Formula & Space group & System & Method & Remark & Result \\
\hline
Mn$_{3}$N$_{4}$ (manganese nitride) & Pnma, #62 & - & r2SCAN & - & density 5.49 g/cm³; energy above competing phases 185 meV/atom; cohesive energy 4.44 eV/atom; states at Fermi level 0.19 per eV per atom \\
CuIn31P31I & R3m & - & PBEsol & - & bulk modulus 65 GPa \\
Nb$_{3}$Pt$_{2}$B$_{7}$ (niobium platinum boride) & P$\bar{3}$m1, #164 & - & r2SCAN & - & volume 10.1 Å³/atom \\
intermetallic BaIr$_{4}$Al$_{5}$ & P4/nmm, #129 & - & r²SCAN+rVV10 & - & computed band gap 0.00 eV \\
La12BiMg3Al5Se27 & P3 & - & r2SCAN & - & shear modulus 25 GPa; Young's modulus 64 GPa \\
Ta3C2 & R-3 & dilute Cu solute & r2SCAN & - & heat of solution of Cu 2.47 eV; heat of solution of Cu at saturation 2.47 eV; change of volume by one atom of Cu -1.4 Å³; excess of the heat at saturation over that from the element 0.00 eV \\
Rb$_{2}$MgO$_{2}$ (rubidium magnesium oxide) & P4$_{2}$/mbc, #135 & - & HSE06 & - & formation energy -1.54 eV/atom \\
Mg$_{3}$HgTe$_{4}$ (magnesium mercury telluride) & P$\bar{4}$3m, #215 & - & HSEsol & - & computed least direct gap 1.97 eV; computed band gap with spin-orbit coupling 1.68 eV; density 4.89 g/cm³; energy above competing phases 8 meV/atom \\
Y3ScO6 & R3 & - & r2SCAN & - & density 4.92 g/cm³; energy above competing phases 61 meV/atom; cohesive energy 7.15 eV/atom \\
Mg$_{10}$Sb$_{2}$Te$_{7}$ & R$\bar{3}$m, #166 & (10$\bar{1}$4) slab & r²SCAN+rVV10 & - & surface energy 0.62 J/m2 \\
Sc$_{2}$WO$_{6}$ (scandium tungsten oxide) & P312, #149 & - & r²SCAN+U & - & density 5.84 g/cm³ \\
B3ON2F & P212121 & - & r²SCAN+rVV10 & - & computed band gap 5.12 eV \\
BiScO$_{4}$ (bismuth scandium oxide) & Pca2$_{1}$, #29 & - & r2SCAN & - & net magnetic moment 0.00 μB/atom \\
Pt$_{2}$Si$_{3}$ (platinum silicide) & Pnma, #62 & - & r2SCAN & - & volume 16.0 Å³/atom \\
Cd(ClO$_{4}$)$_{2}$ & Pa$\bar{3}$, #205 & - & a search for surface states (r²SCAN) & may differ on a face or cut of like energy & computed part of the gap that surface states fill 0.59 eV; computed reach of filled surface states into the gap 0.59 eV; computed reach of empty surface states into the gap 0.00 eV \\
GaNaTe2 & No. 140 & - & the study of doping limits (r²SCAN, against HSE06's band edges) & - & p-type doping limit above the valence-band top -0.14 eV; n-type doping limit below the conduction-band bottom 0.08 eV \\
VW$_{4}$As (vanadium tungsten arsenide) & I4/mmm, #139 & - & r2SCAN & - & net magnetic moment 0.00 μB/atom \\
As15Te2S16Br15 & P1 & (10-2) surface & r²SCAN+rVV10 & - & surface energy 0.20 J/m2 \\
Dy3Ni3Cu & Cmcm & (021) surface, no spin & r2SCAN & - & work function 2.94 eV \\
ZrMo2N4 & Pnnm & - & r2SCAN & - & formation energy -1.07 eV/atom \\
Hg$_{2}$CdSeS$_{2}$ & Cmc2$_{1}$, #36 & interstitial H atom & r²SCAN, against HSE06's band edges & - & formation energy of interstitial H⁺ at the valence-band top 0.14 eV \\
LiCu$_{4}$Ga$_{15}$As$_{10}$S$_{10}$ & P$\bar{4}$, #81 & - & r2SCAN & - & formation energy -0.60 eV/atom \\
intermetallic Ti$_{3}$Ta$_{2}$Re$_{4}$Pd & P4/mmm, #123 & - & r2SCAN & - & net magnetic moment 0.00 μB/atom \\
YAuTe$_{2}$ (yttrium gold telluride) & Cm, #8 & - & r²SCAN+rVV10 & - & bulk modulus 41 GPa \\
Sr2LaTe3 & I4/mmm & - & r2SCAN & - & volume 36.1 Å³/atom \\
AcNi$_{2}$As$_{2}$ (actinium nickel arsenide) & Pnma, #62 & (1 1 3) slab, treated as non-magnetic & PBEsol & - & work function 3.78 eV \\
perovskite lanthanum lutetium oxide & - & - & a calculation of Ce³⁺'s light (r²SCAN+U ΔSCF and a learned potential's force constants) & - & width of each of Ce³⁺'s two emission bands at 300 K 305 meV \\
In$_{3}$Al$_{3}$SiS$_{8}$ & P$\bar{1}$, #2 & - & r²SCAN+rVV10 & - & formation energy -0.89 eV/atom \\
Cs$_{2}$Ga$_{2}$Te$_{5}$ (cesium gallium telluride) & C2/c, #15 & - & PBEsol & - & computed band gap 1.29 eV \\
Rb$_{2}$Na$_{4}$Ba$_{6}$Sr$_{3}$Te$_{12}$ & P$\bar{3}$m1, #164 & - & rev-vdW-DF2 & - & formation energy -1.51 eV/atom \\
ScIrS$_{3}$ (scandium iridium sulfide) & R$\bar{3}$, #148 & - & r2SCAN & - & bulk modulus 117 GPa \\
Ga$_{6}$AlTcSi$_{8}$O$_{28}$ & P1, #1 & - & r2SCAN & - & formation energy -2.56 eV/atom \\